At the r²SCAN level, NiRuSi (space group P-62m) shows a lattice constant a of 6.635 Å, a lattice constant c of 2.872 Å, a density of 8.546 g/cm³, a mean distance to the nearest neighbour of 2.426 Å and a shortest distance between two atoms of 2.371 Å.
According to r²SCAN, a neutral O-site vacancy in AgC2FeO6 (space group R-3) (30-atom cell, from the pure elements) (remark: not the ground state; doubtful: it includes the strain energy of another functional's geometry) has a defect formation energy of 4.1 eV.
At the r²SCAN level, the (010) surface of HfZrTiN3 (space group Imm2) (4.5 Å film) shows a work function of 2.7 eV.
According to PBEsol+D3, ILi (110) (space group Fm-3m) (8.5 Å film) has an ionization energy of 5.6 eV. As measured, ILi (Fm-3m) has an ionisation energy of 7.3 eV (photoemission threshold).
According to r²SCAN+D3(BJ)-ATM, MoRu (110) (space group Pm-3m) (8.8 Å film) (remark: doubtful: the cells may differ in a second way, such as a distortion that only some of them made, so their differences needn't come from the stated change) has a density of states within about 0.2 eV of the Fermi level of 1.086 states/eV per atom.
At the rVV10 level, a Se dopant on a Cl site in SiS2-type BeCl2 (1 in 20) shows a net spin moment of the cell of 1 μB and a largest spin moment on one atom of 0.362 μB.
According to GGA-PBEsol, GeO8Sn3 (space group P2/m) has a lattice constant a of 4.671 Å, a lattice constant b of 3.135 Å and a lattice constant c of 9.376 Å.
At the r²SCAN level, EuGeSi3Sr (space group Imm2) shows a density of states within about 0.4 eV of the Fermi level of 0.921 states/eV per atom, a spin polarisation near the Fermi level of 72.82 % and a largest spin moment on one atom of 6.449 μB.
At the GGA-PBE level, CGeSi2 (11-20) (space group P3m1) (6.8 Å film) (remark: doubtful: it includes the strain energy of another functional's geometry) shows a surface energy of 0.3 J/m2.
At the HSE03 level, an atomically thin sheet of HfSSe (space group P-3m1) (2 layers) shows a theoretical smallest direct gap of 2.159 eV.
At the DFT-LDA level, a neutral Hf vacancy in HfTiIr2Si4 (space group Pm) (32-atom cell) shows a density of states within about 0.4 eV of the Fermi level of 0.514 states/eV per atom.
According to GGA-PBEsol, alpha-Pt2Si (100) (9.8 Å film) has a work function of 5.3 eV. As measured, Pt2Si (I4/mmm) has a work function of 5.17 eV (photoemission in ultrahigh vacuum).
According to PBE+D3(BJ), SSe3W2 (space group Cm) has a volume of 19 Å³/atom.
According to GGA-PBEsol, an atomically thin sheet of MoSeTe3W (space group C2/m) (1 layer) (remark: doubtful) has an ionization energy of 5.0 eV.
According to DFT-LDA, an atomically thin sheet of CuS2Sn (space group P4mm) (3 layers) has a density of states within about 0.2 eV of the Fermi level of 0.420 states/eV per atom.
At the GGA-PBE level, InNTi2 MAX phase shows a density of states within about 0.4 eV of the Fermi level of 0.495 states/eV per atom.
At the HSE06@PBE level, ClNa3O (space group Pm-3m) shows a theoretical widest gap near the Fermi level of 3.888 eV and a theoretical gap between filled and empty levels of 3.888 eV.
According to GGA-PBEsol, Au3Cr (111) (space group Pm-3m) (7.0 Å film) has a net moment of 1.1 μB/atom.
According to GGA-PBEsol, a slab cut parallel to the (001) plane of Ag2Mg (about 10 Å thick ({0001} on the underlying hexagonal axes), with Al for the outermost Ag) has a work function of 3.9 eV.
At the r²SCAN+D4 level, the (100) surface of Ga3NAs2 (space group Imm2) (3.7 Å film) shows an electron affinity of 3.4 eV.
At the PBEsol+D3 level, an atomically thin sheet of GaSe shows a theoretical widest gap near the Fermi level of 2.233 eV and a theoretical gap between filled and empty levels of 2.233 eV.
According to GGA-PBEsol, BiIn2P (space group P4mm) has a volume of 26 Å³/atom.
According to r²SCAN+rVV10, a C dopant on a N site in Cl4NRe (space group I4) (1 in 4) has a lattice constant a of 8.171 Å, a lattice constant c of 4.015 Å, a mean distance from the doped site to its nearest neighbour of 1.768 Å and a change in volume per atom of -0.352 %.
According to GGA-PBEsol, Sn substituting for Al in Mo2CuNiAl8 (space group P4/mmm) (1 in 16) has a lattice constant a of 6.138 Å, a lattice constant c of 5.539 Å, a mean distance from the doped site to its 10 nearest neighbours of 2.879 Å and a change in volume per atom of 1.454 %.
At the GGA-PBEsol level, a neutral O-site vacancy (next to 2 Sb) in O5SbTa (space group Amm2) (28-atom cell) shows a theoretical widest gap near the Fermi level of 1.300 eV and a theoretical gap between filled and empty levels of 1.300 eV.
According to GGA-PBEsol, GeOs3RuSn3 (space group P1) has a density of 13.87 g/cm³, a mean distance to the nearest neighbour of 2.559 Å, a lattice constant a of 5.082 Å, a lattice constant b of 5.085 Å, a lattice constant c of 5.104 Å and a mean distance from Ru to its 13 nearest neighbours of 2.908 Å.
At the r²SCAN level, a Cl dopant on an O site (site 2 of 6) in CdMgO6Zn4 (space group P1) (1 in 12) shows a theoretical widest gap near the Fermi level of 1.308 eV and a theoretical gap between filled and empty levels of 0.000 eV.
At the GGA-PBE level, C2SiTi (space group P3m1) shows an elastic constant C13 of 103.6 GPa, an elastic constant C33 of 326.6 GPa, an elastic constant C44 of 45.67 GPa, a Poisson's ratio (Hill average) of 0.311, a longitudinal speed of sound in a polycrystal of 8.973 km/s and a transverse speed of sound in a polycrystal of 4.702 km/s.
According to GGA-PBEsol, BGaP2 (space group P3m1) (remark: doubtful) has a static permittivity of 11.
According to revTPSS, CsRbSnI6 (space group F-43m) has an energy of formation of -1.1 eV/atom.
At the DFT-LDA level, a Mg dopant on a Co site in Co2NiS4 (space group I4_1/amd) (1 in 8) shows a density of states within about 0.4 eV of the Fermi level of 0.667 states/eV per atom.
According to HSE06@PBE, cristobalite O2Si (001) (space group P4_12_12) (6.9 Å film) has a theoretical band gap of 5.6 eV. In experiments on bulk O2Si (phase not stated), the band gap is 9.0 eV (300 K).